First-principles data

Q: What does HSE06@PBE give for B1 YN?
A: The calculated E_gap is 1.22 eV.
Measurements on it find a band gap of 1.5 eV.

Task: estimate the HSE06@PBE result for the (11-20) surface of α-GeTe (R3m) (6.2 Å film).
Answer: calculated E_gap 0.76 eV
In the lab, bulk GeTe (distorted rock salt, R3m) shows a band gap of 0.6 eV.

Q: What does GGA-PBE give for Li2TaNbO6 (R3)?
A: The calculated E_gap is 4.02 eV.

Task: estimate the GGA-PBE result for magnesium platinum silicide (Mg2PtSi) (P6_3/mmc).
Answer: calculated E_gap 0.00 eV

Q: What does r²SCAN+rVV10 give for 2H-WS2 (P63/mmc)?
A: The calculated E_gap is 1.10 eV.
In the lab, it shows a band gap of 1.4 eV (2H, bulk, indirect).

Task: estimate the r²SCAN result for VCo2Al (Fm-3m).
Answer: calculated E_gap 0.00 eV

Task: estimate the HSE06@PBE result for a 2D form of orthorhombic SnSe (Pnma) (2 layers).
Answer: calculated E_gap 1.26 eV
In the lab, SnSe (alpha phase, Pnma) shows a band gap of 1.4 eV (few layers, film, 6 layers, 4.2 K, scanning tunneling spectroscopy).

Task: estimate the PBE0@PBE result for Li4SeSO8 (P-1).
Answer: calculated E_gap 7.46 eV